Formula; Symmetry; Case; Functional; Remark; Result; experiment
Hf2MoTiO8; C222; -; r²SCAN; -; magnetic moment 0.2 μB/atom; -
AgHg5Cu; I4mm; -; HISS; -; density of states within about 0.2 eV of the Fermi level 0.248 states/eV per atom; -
B2 RuAl; Pm-3m; -0.8% biaxial strain in the (110) plane; HISS+SOC; -; calculated band gap 0.0 eV; unstrained RuAl (Pm-3m): band gap = 0 eV (metallic, no gap)
CdPtSn; F-43m; on the lattice of MgPtSn; r²SCAN; -; bulk modulus 132 GPa; -
Ti3MnPd4; P4/mmm; biaxial ε∥ = -1.6%, (001) plane; SG4; -; "density of states within about 0.2 eV of the Fermi level 0.629 states/eV per atom; energy relative to the unstrained cell 3.558 meV/atom; mean in-plane stress, positive in tension -2.414 GPa"; -
Ru3Ni; Pmm2; ε_biax = +1.5% in the (001) plane, all other strains zero; rev-vdW-DF2; -; calculated band gap 0.0 eV; -
HgClI; P21/m; -; HSE; -; calculated smallest direct gap 2.988 eV; -
Ge7S5SeTe; R3m; -; GGA-PBEsol; doubtful: it relaxed to a cell whose proportions differ from the given one's by over 8%; electron effective mass 0.13 m_e; -
Mn2V3Pt2Ni3; P4/mmm; -; PET-OMat-S (machine-learned potential); without LO-TO splitting; highest zone-center phonon 274 cm-1; -
Sc2AgMg; Cmcm; -; OFR2; -; calculated band gap 0.0 eV; -
Sr3Al2O6 (tristrontium aluminate); I4/mmm; biaxial ε∥ = +2.4%, (100) plane; rigid-ion Morse (force field); -; volume 13 Å³/atom; -
MAX-phase Ti2AlN; -; -; GGA-PBEsol; -; formation energy -1.3 eV/atom; -